Computed values

compound  symmetry  system  method  remark  calculated direct gap Eg,dir [eV]  measured
tetragonal lithium hexafluorogermanate (Li2GeF6)  No. 136  -  PBEsol  -  6.026  -
KNa2VO4  I-42m  (100) surface, 5.7 Å film  HSE03  -  4.679  -
trigonal MgZn2O3  No. 164  (11-20) slab, 4.5-Å-thick slab  HSE06  -  1.311  MgZn2O3 (alloy, P63mc): band gap 3.99 eV (film, optical transmission)
Cs2KI3  -  (11-20) film, about 10 Å thick ({110} on the underlying cubic axes)  PBEsol  -  3.574  -
orthorhombic ordered Ge0.75Si0.25  No. 25  (010) slab, 13.0 Å thick hydrogen-passivated film  HSE12s  -  1.061  -
monoclinic Pb3Sn2S2Te3  No. 8  (010) slab, 8.7-Å-thick slab  HISS+SOC  -  1.134  -
silicon(IV) oxide (SiO2)  -  (10-11)-oriented film, ~14 Å thick  HISS  -  4.888  -
Hf2Zr3S7Se3  Cm  sheet, 2 layers  rev-vdW-DF2  -  0.788  -
monoclinic barium metatitanate (BaTiO3)  No. 12  (001) slab, 18.1-Å-thick slab  GAM  -  3.239  bulk BaTiO3 (P4mm): smallest direct gap 3.05 eV (298 K, optical absorption)
MgZn2SSe2  Imm2  (100) surface, 9.9 Å film  HSE06  -  3.173  -
KAlTi2O6  C2/c  (010) surface, 11.4 Å film  HSE06  -  4.223  -
TiNiGe  -  (110)-oriented film, around 8 Å in thickness, indices relative to the ordered structure's axes  PBEsol  doubtful: the gap is so narrow that the bands may be crossed or inverted  0.129  -
AlSiO3  P-31m  (10-10) surface, 8.2 Å film  HISS  -  5.874  -
tetragonal MgZrN2  No. 141  (110) slab, 4.7-Å-thick slab  r2SCAN  -  0.604  -
tetragonal Cs2PtHgBr6  No. 139  (100) slab, 7.8-Å-thick slab  r2SCAN  -  1.885  -
monoclinic CaLa2HfO6  No. 14  -  HISS+SOC  -  7.322  -
monoclinic ordered AgIn0.5Ga0.5SeTe  No. 5  (100) slab, 6.2-Å-thick slab  PBEsol  doubtful: the cells may differ in a second way, such as a distortion that only some of them made, so their differences needn't come from the stated change  0.434  -
orthorhombic lead hexafluorozirconate (PbZrF6)  No. 67  (110) slab, 12.5-Å-thick slab  vdW-DF-C09  -  5.183  -
monoclinic ordered Cd0.75Hg0.25S0.75Se0.25  No. 8  (010) slab, 4.2-Å-thick slab  HSE06  -  2.960  -
monoclinic ZrSn4S10  No. 12  -  LDA  -  0.812  -
ZnSe  R3m  (11-20) surface, 4.0 Å film  r2SCAN  -  3.185  bulk ZnSe (cubic, F-43m): band gap 2.8 eV
monoclinic CaAuBiSe3  No. 11  (001) slab, 9.5-Å-thick slab  PBEsol+D3  -  0.582  -
orthorhombic Cu2SiSSe2  No. 36  -  LDA  -  1.179  -
monoclinic KNaZnO2  No. 15  -  TASK  -  4.038  -
rhombohedral BeZn4S3Te2  No. 160  -  HSE06  -  1.382  -
orthorhombic YCuO3  No. 57  (010) slab, 6.1-Å-thick slab  GW (G0W0@r²SCAN)  -  3.151  -
cubic KSrRhH6  No. 216  (110) slab, 5.4-Å-thick slab  rev-vdW-DF2  -  3.073  -
tetragonal ordered Sr0.8Ca0.2O  No. 87  (110) slab, 16.9-Å-thick slab  HSE06  -  3.345  -
triclinic potassium tribromide (KBr3)  No. 2  (001) slab, 14.0-Å-thick slab  N12-SX  -  3.015  -
monoclinic Tl5BiSe4  No. 12  (110) slab, 8.3-Å-thick slab  HSE06  -  2.192  -
rhombohedral ordered Mg0.5Hg0.5I  No. 166  (11-20) slab, 10.2-Å-thick slab  HSE06  -  3.376  -
monoclinic Sc2Zr2O7  No. 12  -  HSE12  -  6.543  -